DFT results

NbS2Cl2 [C2/m, #12], two-dimensional (2D) nanosheet, 1L | HSE06@PBE | computed E_gap 2.5 eV [experiment: bulk NbS2Cl2 (C2/m): band gap = 1.89 eV (single crystal, 298 K, indirect, optical absorption)]
La3GaBr3 [Pm-3m, #221] | r²SCAN | enthalpy of formation -1.7 eV atom⁻¹
GaAl2P3 [P3m1, #156], germanium dopant on a gallium site, 25% Ge-doped | GGA-PBE (remark: doubtful) | total magnetic moment per cell 0.444 μ_B | maximum local spin moment 0.051 μ_B
MgZnO2 [R-3m], (10-10) surface, 5.2 Å film | r²SCAN | computed lowest direct bandgap 1.034 eV [experiment: MgZnO2 (alloy, P63mc): band gap = 4.5 eV (film)]
In2Ga3AlN6 [P3m1], Cd substituting for Al, 1 in 4 | GGA-PBE | cell parameter a 3.340 Å | lattice parameter c 16.40 Å | average distance from the dopant site to its 4 nearest neighbors 2.227 Å | ΔV_atom/V_atom 1.821 %
ordered Ge0.5Si2.5N4 [I-4, #82], neutral germanium antisite on the silicon site (site 2 of 2), 28 atoms per supercell | LDA | mean outward relaxation of the nearest neighbours around the defect 0.086 Å | largest host-atom relaxation distance 0.090 Å
Nb [Im-3m], neutral Nb vacancy, 32-atom cell | GGA-PBE (remark: doubtful) | near-Fermi-level density of states (DOS, window half-width ≈ 0.4 eV) 1.220 states/eV per atom
Cu2CdSiSe4 [I-4, #82], neutral cadmium vacancy, 32-atom simulation cell, with respect to the elemental phases | GGA-PBEsol | defect formation energy 1.5 eV
WVS2Se2 [P-6m2, #187], neutral selenium vacancy, 24-atom simulation cell, with respect to the elemental phases | LDA (remark: doubtful: it includes the strain energy of another functional's geometry) | defect formation energy 3.0 eV
Rb2AgInBr5Cl [I4mm] | PET-MAD-S 1.6 (machine-learned potential) | ω_max(Γ) of the simulation cell 239.6 cm-1
ordered Hf0.5Zr0.5O2(010) [P21/m, #11], thickness t = 7.1 Å | PW91 (remark: doubtful: it includes the strain energy of another functional's geometry) | surface energy γ 1.0 J m-2
CoPt(001) [P2/m, #10], thickness t = 6.5 Å | GGA-PBEsol | surface energy γ 2.1 J m-2
Pd2As [P31m, #157], phosphorus dopant on an arsenic site (site 1 of 2), substitution level 1/9 | r²SCAN | cell parameter a 6.648 Å | lattice parameter c 3.660 Å | average distance from the dopant site to its 9 nearest neighbors 2.603 Å | ΔV_atom/V_atom -0.636 %
Cd3SeTe2 [C2, #5], neutral tellurium vacancy, 24-atom simulation cell, with respect to the elemental phases | GGA-PBE (remark: doubtful: it includes the strain energy of another functional's geometry) | defect formation energy 1.7 eV
Rb4MoSe4 [P-43m, #215] | HSE06@PBE | maximum local spin moment 1.404 μ_B
In4Ga3As7 [Cm, #8], neutral indium vacancy (site 3 of 4), 42 atoms per supercell | GGA-PBEsol | mean outward relaxation of the nearest neighbours around the defect -0.443 Å | largest host-atom relaxation distance 0.451 Å
ordered Mg0.75Zn0.25F2 [Pmmm, #47], aluminum dopant on a magnesium site (site 3 of 3), substitution level 1/9 | HSE | computed largest spacing between adjacent energy levels near the Fermi level 6.968 eV | computed energy gap between occupied and unoccupied states 0.000 eV
FeSi-type RhSn(001), thickness t = 7.6 Å | LDA | surface energy γ 1.3 J m-2
cubic strontium titanate, potassium dopant on a strontium site, substitution level 1/7 | GGA-PBE | computed largest spacing between adjacent energy levels near the Fermi level 1.852 eV | computed energy gap between occupied and unoccupied states 0.000 eV [experiment: undoped SrTiO3 (Pm-3m): band gap = 3.2 eV (298 K)]
ordered CuGa0.5Al0.5O2 [P-3m1, #164], neutral gallium antisite on the copper site, 32-atom simulation cell, with respect to the elemental phases | AM05 (remark: doubtful: it includes the strain energy of another functional's geometry) | defect formation energy 0.2 eV
Ga2AlBAs4 [Pm, #6] | GGA-PBE | average distance from Al to its 4 nearest neighbors 2.455 Å | average distance from B to its 4 nearest neighbors 2.185 Å
ordered AlAs0.5P0.5(010) [Pmc21, #26], thickness t = 20.4 Å | GGA-PBEsol | IP 5.4 eV
LaY5Ta2O14 [C2/m, #12] | r²SCAN | average distance from La to its 4 nearest neighbors 2.449 Å | average distance from Y to its 4 nearest neighbors 2.271 Å
ordered As2S2Te0.5Se0.5 [Imm2, #44] | r²SCAN+D3(BJ) | electron band mass 0.73 m_e
CaFCl, neutral Ca vacancy (next to 6 Cl) in a sheet, 36-atom cell | GGA-PBE (remark: doubtful) | total magnetic moment per cell 0.454 μ_B | maximum local spin moment 0.227 μ_B
HfNbS4 [P2/m, #10] | PBE+D3(BJ) | lowest zone-centre optic mode frequency (negative when imaginary) 90.93 cm-1
AgAlTe2 [P3m1], (11-20) surface, 6.6 Å film | GGA-PBEsol | IP 5.2 eV
ordered GaP0.2As0.8 [Cm, #8] | LDA | computed largest spacing between adjacent energy levels near the Fermi level 0.625 eV | computed energy gap between occupied and unoccupied states 0.625 eV [experiment: GaP0.2As0.8 (alloy, F-43m): band gap = 1.67 eV (polycrystal, 1e+17 carriers per cm³, 300 K, direct, electroreflectance)]
K2BiAsSnS6 [P3, #143] | RPBE | computed E_gap 1.5 eV
ordered LiCd0.5Zn0.5P(11-20) [R3m, #160], thickness t = 8.4 Å | PBE0@PBE | computed E_gap 2.5 eV
NaZnAs [P4/nmm, #129], neutral arsenic vacancy, 24 atoms per supercell | PBE0 | computed largest spacing between adjacent energy levels near the Fermi level 0.475 eV | computed energy gap between occupied and unoccupied states 0.000 eV
ordered Ge0.25Si0.75O2 [Cmmm, #65], neutral lithium in an interstitial position, 24-atom simulation cell, with respect to the elemental phases | MACE-MPA-0 (machine-learned potential) | defect formation energy 0.6 eV